First-principles data

Crystal	Symmetry	System	measured	Method	Remark	Result
Hf2CdCaO6	Imm2, No. 44	-	-	HSE06	-	electron band mass 0.46 m_e
GaRh2Mn	Fm-3m, No. 225	-	-	PBEsol+DMFT	-	largest screened d-shell local moment in the paramagnetic phase 3.895 μB; maximum instantaneous local moment of a d shell 4.013 μB
TaNaN2	I-42d, No. 122	-	-	r2SCAN	-	V/N 15.6 Å3/atom
HgCuAuGeS4	I-4, No. 82	constrained to the AuCuHgSiS4 lattice	-	PET-OMAD-S (machine-learned potential)	-	lowest q = 0 optical phonon frequency ν_opt (minus sign if imaginary) -27.75 1/cm
Zn2HgBeS4	R3m, No. 160	-	-	HSE06	-	computed E_g (direct) 2.033 eV
Bi2Cs2O5	P1, No. 1	-	-	AM05	doubtful	m_h* (harmonic average over directions) 2.073 m_e
KRb2CsI4	Cmmm, No. 65	-	-	WC	-	enthalpy of formation -1.66 eV per atom
TaAlRu3	Cmcm	-	-	r2SCAN	-	near-Fermi-level density of states (DOS, window half-width ≈ 0.2 eV) 0.517 states/eV per atom
Pt4Ti4GeSi3	I-42m, No. 121	-	-	r2SCAN	-	V/N 17.0 Å3/atom
In5LiCa	P4/mmm, No. 123	-	-	vdW-DF	doubtful: it includes the strain energy of another functional's geometry	enthalpy of formation -0.21 eV per atom
GdTeF	P4/nmm, No. 129	-	-	HSE06	-	m_h* (harmonic average over directions) 0.332 m_e; largest local spin magnetic moment μ_spin 7.007 μB
RbCs3N6Br2	P4, No. 75	constrained to the Cs3RbN6I2 lattice	-	r2SCAN	-	static ε_r 8.8
MgCd4O5	I-4	-0.75% uniaxial strain along [001]	-	PBEsol	-	computed E_g (direct) 0.224 eV
Te2As2Se	C2/m, No. 12	-	Te2As2Se (amorphous): optical gap = 0.83 eV (298 K, photon energy where absorption coefficient is about 8 cm-1, optical transmission)	GW (G₀W₀@r2SCAN)	-	computed bandgap 0.77 eV
NbRuPtCu	Pmmm	-	-	AM05	-	computed bandgap 0.00 eV
RhAu3	Pm-3m, No. 221	-	-	r2SCAN	-	enthalpy of formation 0.16 eV per atom
ScBa2O3Cl	P4/nmm, No. 129	-	-	PBEsol	-	lowest q = 0 optical phonon frequency ν_opt (minus sign if imaginary) 42.41 1/cm; average electronic part of the relative permittivity 4.139; directionally averaged long-wavelength refractive index 2.034; birefringence n_∥ − n_⊥ relative to the optic axis -0.011
PbSrLi2As2	P-3m1, No. 164	-	-	TASK	-	photon energy at which the absorption coefficient reaches 10 μm⁻¹ 2.028 eV; reflectivity at 589 nm 44.59 %; refractive index n (λ = 589 nm) 4.915; imaginary refractive index (589 nm) 0.700; refractive index n (λ = 193 nm) 1.320; imaginary refractive index (193 nm) 1.413
Al2CaO4	P21/m, No. 11	-	-	DSH	-	computed bandgap 8.75 eV
beta-MoZnO4	-	-4.5% (100) biaxial strain	unstrained MoZnO4 (P2/c): highest zone-centre phonon = 878 cm⁻¹ (powder, FT-Raman)	PBEsol	without LO-TO splitting	highest optical phonon frequency at Γ 868 1/cm
CdI2-type SiS2	P-3m1	-	-	PET-OMAD-S+D3(BJ) (machine-learned potential)	-	direction-averaged lattice contribution to the thermal conductivity at 300 K 31.52 W/(m·K); basal-plane (⊥ c) lattice thermal conductivity at T = 300 K 45.12 W/(m·K); κ_L,c(300 K) 4.321 W/(m·K); isotropic average of the lattice thermal conductivity tensor at 300 K in the absence of isotopic disorder 32.11 W/(m·K)
Ga4PAs3	Pm, No. 6	constrained to the Al4PAs3 lattice	Ga4PAs3 (alloy, F-43m): band gap = 1.72 eV (film, photoluminescence)	optPBE-vdW	-	computed bandgap 0.38 eV
PbSrTeO6	P312, No. 149	-	-	PBEsol	-	static ε_r 11.0
V2WMo2	R-3m	-	-	SevenNet-l3i5 (machine-learned potential)	-	G_H 44.90 GPa; Young's modulus (Voigt–Reuss–Hill average) 127.2 GPa; single-crystal elastic constant C11 309.3 GPa; single-crystal elastic constant C12 212.9 GPa; single-crystal elastic constant C13 234.8 GPa; single-crystal elastic constant C33 324.7 GPa